Calculated properties

Compound & Space group & Theory & Aggregate shear modulus [GPa] & Young's modulus of a randomly oriented polycrystal [GPa] & Polycrystalline Poisson's ratio ν & Elastic stiffness c11 [GPa] & Elastic stiffness c12 [GPa] & Elastic stiffness c13 [GPa] & measured \\
\hline
fcc platinum & - & vdW-DF2 & 25.3 & 72.4 & 0.430 & 202 & 157 & 157 & shear modulus = 61 GPa (fcc, commercial purity), Young's modulus = 170 GPa (fcc, 293 K), Poisson's ratio = 0.39 (298 K, annealed), C11 = 346.7 GPa (single crystal, 300 K), C12 = 251 GPa (fcc) \\
O'3-sodium nickel oxide & - & rVV10 & 67.0 & 169 & 0.259 & 173 & 89.6 & 59.8 & - \\
Ti2AlN & P63/mmc & HSEsol & 141 & 337 & 0.194 & 376 & 79.8 & 102 & shear modulus = 112 GPa (ultrasonic pulse echo), Young's modulus = 277 GPa (211 MAX phase), Poisson's ratio = 0.238 (ultrasonic pulse echo) \\
lithium metagermanate (Li2GeO3) & #36 & r2SCAN & 44.9 & 112 & 0.252 & 135 & 46.7 & 48.8 & - \\
cubic Laves phase CaAl2 & - & HSEsol & 45.1 & 108 & 0.201 & 123 & 29.4 & 29.4 & Young's modulus = 85.5 GPa (nanoindentation), C11 = 97 GPa \\
wurtzite GaN & P63mc & PBE0 & 117 & 293 & 0.256 & 369 & 134 & 97.4 & shear modulus = 118 GPa, Young's modulus = 294 GPa, Poisson's ratio = 0.23 (biaxial strain, survey of literature data, x-ray lattice strain), C11 = 374 GPa (wurtzite), C12 = 145 GPa (wurtzite, single crystal, bulk), C13 = 106 GPa (single crystal, 300 K) \\
zincblende cadmium telluride & #216 & AM05 & 14.8 & 39.3 & 0.329 & 50.6 & 32.3 & 32.3 & shear modulus = 14.2 GPa, Young's modulus = 37 GPa (zincblende), Poisson's ratio = 0.4, C11 = 53.8 GPa (293 K), C12 = 36.81 GPa (zincblende, 298 K) \\
rocksalt ytterbium monosulfide & - & r²SCANh & 50.9 & 119 & 0.173 & 158 & 12.1 & 12.1 & - \\
NaAl11O17 & P63/mmc & r²SCANh & 76.3 & 199 & 0.305 & 356 & 138 & 71.2 & Young's modulus = 210 GPa (β-Al2O3), Poisson's ratio = 0.25 (β-Al2O3), C11 = 338 GPa (beta alumina, single crystal, inelastic neutron scattering), C12 = 143 GPa (beta alumina, single crystal, inelastic neutron scattering) \\
B2 ruthenium aluminide & - & AM05 & 117 & 298 & 0.276 & 343 & 162 & 162 & shear modulus = 106 GPa (polycrystal, experimental column of Table 8), Young's modulus = 267 GPa, Poisson's ratio = 0.28 (polycrystal, experimental column of Table 8) \\
hexagonal tantalum diboride & - & MS2 & 206 & 509 & 0.234 & 649 & 134 & 230 & shear modulus = 228 GPa (powder), Young's modulus = 478 GPa (ceramic, 298 K, extrapolated to zero porosity) \\
gray arsenic & - & r²SCAN+rVV10 & 28.7 & 70.5 & 0.229 & 139 & 48.2 & 31.6 & Young's modulus = 75.8 GPa, C11 = 123.6 GPa (α-As), C12 = 19.7 GPa (α-As), C13 = 62.3 GPa (295 K, quoted from Pace et al.) \\
sillenite-type bismuth silicon oxide & - & vdW-DF-cx & 35.5 & 90.2 & 0.271 & 134 & 31.8 & 31.8 & shear modulus = 33 GPa, Young's modulus = 84 GPa, Poisson's ratio = 0.28, C11 = 128 GPa (cubic, single crystal), C12 = 30.2 GPa \\
cubic rubidium calcium fluoride & - & r²SCANh & 30.1 & 76.4 & 0.271 & 123 & 22.2 & 22.2 & shear modulus = 27.28 GPa (cubic perovskite, 298 K, Hill average of measured single-crystal elastic constants, ultrasonic pulse), Poisson's ratio = 0.27 (cubic perovskite, 298 K, Hill average of measured single-crystal elastic constants, ultrasonic pulse) \\
orthorhombic osmium diboride & - & r²SCAN+rVV10 & 182 & 462 & 0.266 & 578 & 183 & 130 & Young's modulus = 410 GPa \\
monoclinic copper germanium sulfide & - & revPBE+D3 & 33.0 & 87.6 & 0.329 & 142 & 62.2 & 53.7 & - \\
hexagonal ReB2 & P63/mmc & vdW-DF2 & 246 & 580 & 0.178 & 584 & 122 & 105 & shear modulus = 276 GPa (polycrystal, 300 K, resonant ultrasound spectroscopy), Young's modulus = 642 GPa (polycrystal, 300 K, resonant ultrasound spectroscopy), Poisson's ratio = 0.21 (hexagonal ReB2 type, 295 K, resonant ultrasound spectroscopy), C11 = 674 GPa (hexagonal ReB2 type, 295 K, resonant ultrasound spectroscopy), C12 = 192 GPa (hexagonal ReB2 type, 295 K, resonant ultrasound spectroscopy), C13 = 185 GPa (295 K, resonant ultrasound spectroscopy) \\
AlB2-type chromium diboride & - & SCAN & 199 & 464 & 0.168 & 629 & 89.9 & 72.7 & shear modulus = 175 GPa (single crystal, 300 K, rectangular parallelepiped resonance), Young's modulus = 540 GPa, Poisson's ratio = 0.206 (single crystal, 300 K, rectangular parallelepiped resonance), C11 = 583.7 GPa (single crystal, 300 K, rectangular parallelepiped resonance), C12 = 117.3 GPa (single crystal, 300 K, rectangular parallelepiped resonance), C13 = 119.7 GPa (single crystal, 300 K, rectangular parallelepiped resonance) \\
Be4Si2O7(OH)2 & #36 & optB86b-vdW & 75.0 & 167 & 0.112 & 205 & 8.0 & 22.8 & - \\
wurtzite CdSe & P63mc & vdW-DF-cx & 13.2 & 36.4 & 0.380 & 68.8 & 44.2 & 37.3 & shear modulus = 15.3 GPa, Young's modulus = 50 GPa, Poisson's ratio = 0.37, C11 = 74.9 GPa (single crystal, 298 K), C12 = 45.2 GPa (hexagonal, single crystal, constant electric field), C13 = 39.3 GPa (hexagonal, point group 6mm, single crystal) \\
B1 yttrium monosulfide & - & BLYP & 38.5 & 100 & 0.303 & 196 & 28.8 & 28.8 & shear modulus = 48.9 GPa (from the elastic constants, on a single crystal), Young's modulus = 125.5 GPa (single crystal, isotropic average of ultrasonic single-crystal elastic constants), Poisson's ratio = 0.284 (NaCl type, polycrystal), C11 = 250 GPa, C12 = 20 GPa \\
chalcopyrite AGSe & - & PBE0 & 19.5 & 52.3 & 0.343 & 75.3 & 46.6 & 47.4 & C11 = 80.1 GPa (inelastic neutron scattering), C12 = 51.6 GPa (inelastic neutron scattering), C13 = 52.6 GPa (inelastic neutron scattering) \\
lead germanate (Pb5Ge3O11) & #143 & vdW-DF3-opt2 & 22.5 & 56.7 & 0.257 & 67.3 & 25.2 & 18.8 & shear modulus = 23.82 GPa (trigonal, single crystal, 298 K, Hill average of single-crystal constants, adiabatic, ultrasonic pulse), Poisson's ratio = 0.249 (trigonal, single crystal, 298 K, Hill average of single-crystal constants, adiabatic, ultrasonic pulse), C11 = 67.8 GPa (298 K, ultrasonic pulse superposition), C12 = 25.2 GPa (298 K, ultrasonic pulse superposition), C13 = 18.9 GPa (298 K, ultrasonic) \\
chalcopyrite zinc germanium arsenide & #122 & LDA & 42.9 & 108 & 0.256 & 112 & 54.3 & 54.3 & - \\
alpha-calcium & - & PBE & 8.08 & 20.9 & 0.296 & 22.3 & 14.5 & 14.5 & shear modulus = 7.85 GPa (0 K), Young's modulus = 21 GPa (fcc), Poisson's ratio = 0.31 (fcc, polycrystal, derived from measured elastic moduli), C11 = 28 GPa, C12 = 18.22 GPa (inelastic neutron scattering) \\
TbPO4 & I41/amd & PBEsol & 62.5 & 165 & 0.317 & 279 & 31.9 & 99.7 & - \\
filled skutterudite PrFe4P12 & - & vdW-DF3-opt2 & 121 & 290 & 0.199 & 333 & 74.0 & 74.0 & - \\
Ta4AlC3 & P63/mmc & PBE0 & 165 & 408 & 0.238 & 508 & 153 & 136 & shear modulus = 132 GPa (β, 413 MAX phase), Young's modulus = 324 GPa, Poisson's ratio = 0.23 (β) \\
rocksalt strontium telluride & - & BEEF-vdW & 20.0 & 49.3 & 0.232 & 71.0 & 10.5 & 10.5 & - \\
potassium tetracyanocadmate (K2Cd(CN)4) & #227 & PBE & 3.45 & 9.60 & 0.391 & 20.3 & 11.9 & 11.9 & - \\
Bi12GeO20 & #197 & MS2 & 33.8 & 85.7 & 0.267 & 125 & 29.1 & 29.1 & shear modulus = 34.95 GPa (cubic, single crystal, 295 K, Hill average of single-crystal constants, adiabatic, resonance), Young's modulus = 82 GPa, Poisson's ratio = 0.28, C11 = 126 GPa, C12 = 30.5 GPa (single crystal, 300 K) \\
α-titanium aluminum carbide 312 & - & SCAN & 138 & 324 & 0.178 & 383 & 81.1 & 69.4 & shear modulus = 124 GPa, Young's modulus = 297 GPa, Poisson's ratio = 0.2 (295 K, pulse-echo ultrasound) \\